Computed values

optPBE-vdW run on hexagonal As1 Bi1 Na6 [#187], (11-20) slab, slab thickness = 7.9 Å finished: calculated energy band gap = 0.00 eV
HSEsol run on L21 ErAg2In finished: calculated energy band gap = 0.00 eV
hybrid DFT (HSE06) run on tetragonal Ag1 Ba4 In1 [#123], (101) slab, slab thickness = 7.9 Å finished: calculated energy band gap = 0.00 eV
hybrid DFT (HSE06) run on tetragonal Au5 Cu1 [#123] finished: calculated energy band gap = 0.00 eV
TASK run on monoclinic Ca1 Ni3 Sb2 [#12], (100) slab, slab thickness = 14.2 Å finished: calculated energy band gap = 0.00 eV
hybrid DFT (HSE06) run on TlLaIn2Cl6 [R3] finished: calculated energy band gap = 4.07 eV
hybrid DFT (HSE06) run on tetragonal Ag2 Ta3 [#139], (110) slab, slab thickness = 4.7 Å finished: calculated energy band gap = 0.00 eV
HISS+SOC run on Cd5S4Se [I-4], (100) surface, 4.6 Å film finished: calculated energy band gap = 2.81 eV
HSE06+D3(BJ) run on GeP [R3m], sheet, 4 layers finished: calculated energy band gap = 0.73 eV [expt.: bulk GeP (C2/m): band gap = 0.9 eV]
hybrid DFT (HSE06) run on hexagonal Ge3 La2 Mg6 [#189], (10-10) slab, slab thickness = 7.1 Å finished: calculated energy band gap = 0.00 eV
BEEF-vdW run on tetragonal Bi2 Ga1 In1 [#122], (110) slab, slab thickness = 9.2 Å finished: calculated energy band gap = 0.17 eV
r2SCAN+D3(BJ)+SOC run on rhombohedral Al1 Cu1 Mo2 Ru4 [#166] finished: calculated energy band gap = 0.00 eV
DFT (r2SCAN) run on MgYAl [P63/mmc], (10-10) surface, 4.4 Å film finished: calculated energy band gap = 0.00 eV
hybrid DFT (HSE06) run on monoclinic lanthanum titanium trioxide [#12] (remark: doubtful) finished: calculated energy band gap = 0.27 eV [expt.: LaTiO3 (Pnma): band gap = 0.2 eV (300 K, optical conductivity)]
DFT (r2SCAN) run on hexagonal Al3 Ir1 Ru2 Sc3 [#189] finished: calculated energy band gap = 0.00 eV
ωB97X run on rhombohedral Hf1 O6 Pb2 Zr1 [#148] (remark: doubtful: the step to a band edge, which was taken from another method's bands, may not hold here) finished: calculated energy band gap = 8.59 eV